According to PET-OMAD-S (machine-learned potential), Ca₂In in Pnma, no. 62 ((001) biaxial strain, ε = -2%) has a cell volume per atom of 30 Å³/atom. Measurements on unstrained Ca2In (Pnma) find a volume of 32.53 Å³/atom (diffraction).
According to PW91, BC₂O in P222₁, no. 17 has a cell volume per atom of 7 Å³/atom.
According to DFT-PBE, Sn3Si2C3 in Amm2 (at 3 GPa) has a cell volume per atom of 18 Å³/atom.
According to DFT (LDA), AlInO₃ in R3c, no. 161 has a cell volume per atom of 10 Å³/atom.
According to DFT-PBEsol, PdSe2 in Pa-3 (+1.5% biaxial strain in the (110) plane) has a cell volume per atom of 20 Å³/atom. Measurements on unstrained PdSe2 (Pbca) find a volume of 21.20 Å³/atom (diffraction).
At the PET-OMAD-S (machine-learned potential) level, Mg₂Al₅ in I4/mmm, no. 139 (-1.2% [110] uniaxial strain) shows a cell volume per atom of 18 Å³/atom.
At the DFT-PBEsol level, CO2 in P6222 (at 12 GPa) shows a cell volume per atom of 8 Å³/atom. When CO2 (Pa-3) at ambient pressure is measured, the volume is 14.82 Å³/atom (150 K, diffraction).
At the PET-OMAD-S+D3(BJ) (machine-learned potential) level, lanthanum silver oxysulfide in P3m1, no. 156 (at 1 GPa) shows a cell volume per atom of 21 Å³/atom. In the lab, LaAgOS (P4/nmm) at ambient pressure shows a volume of 18.74 Å³/atom (diffraction).
According to DFT-PBEsol, Nb₃CrN₄ in Imm2, no. 44 has a cell volume per atom of 10 Å³/atom.
At the DFT-PBE level, Heusler TiFe₂Sn in Fm3̄m, no. 225 ((001) biaxial strain, ε = +0.5%) shows a cell volume per atom of 14 Å³/atom. Measurements on unstrained TiFe2Sn (Fm-3m) find a volume of 14.01 Å³/atom (diffraction).
According to DFT-PBEsol, SnWO₅ in Pmm2, no. 25 (at 8 GPa) has a cell volume per atom of 13 Å³/atom.
At the MACE-MPA-0 (machine-learned potential) level, In₂AlAs₃ in P3m1, no. 156 (-2.4% [112̄0] uniaxial strain) shows a cell volume per atom of 27 Å³/atom.
According to DFT-PBE, CrMn₄Co₁₀Si₅ in R3̄m, no. 166 has a cell volume per atom of 11 Å³/atom.
At the DFT-PBEsol level, HfWTe₈ in P422, no. 89 shows a cell volume per atom of 29 Å³/atom.
At the DFT-PBE level, pyrite-type magnesium ditelluride in Pa3̄, no. 205 ((111) biaxial strain, ε = +0.75%) shows a cell volume per atom of 30 Å³/atom. As measured, unstrained MgTe2 (Pa-3) has a volume of 28.89 Å³/atom (diffraction).
According to CHGNet 0.3.0 (machine-learned potential), IrPt in C2/m has a cell volume per atom of 15 Å³/atom.
At the PBE+D3(BJ) level, Ga₃AsSb₂ in Imm2, no. 44 ((001) biaxial strain, ε = +0.8%) shows a cell volume per atom of 27 Å³/atom.
According to GFN1-xTB (tight binding), In₅SbAs₄ in R3m, no. 160 has a cell volume per atom of 29 Å³/atom.
At the DFT-PBEsol level, TaNbN2 in P3m1 shows a cell volume per atom of 13 Å³/atom.
At the r2SCAN+rVV10 level, HfSSe in P2₁/m, no. 11 (+0.8% [001] uniaxial strain) shows a cell volume per atom of 24 Å³/atom.
At the rigid-ion Morse (force field) level, alumina in R3̄, no. 148 (+2% [0001] uniaxial strain) shows a cell volume per atom of 9 Å³/atom. Experiment gives unstrained Al2O3 (R-3c) a volume of 8.49 Å³/atom (diffraction).
According to PBE+rVV10L, AlIr in R-3m has a cell volume per atom of 14 Å³/atom.
According to DFT-PBEsol, rock-salt InN in Fm-3m has a cell volume per atom of 13 Å³/atom. As measured, InN (P63mc) has a volume of 15.39 Å³/atom (diffraction).
At the r2SCAN+D3(BJ) level, SiGe₃C₄ in P4̄3m, no. 215 (+1% [001] uniaxial strain) shows a cell volume per atom of 11 Å³/atom.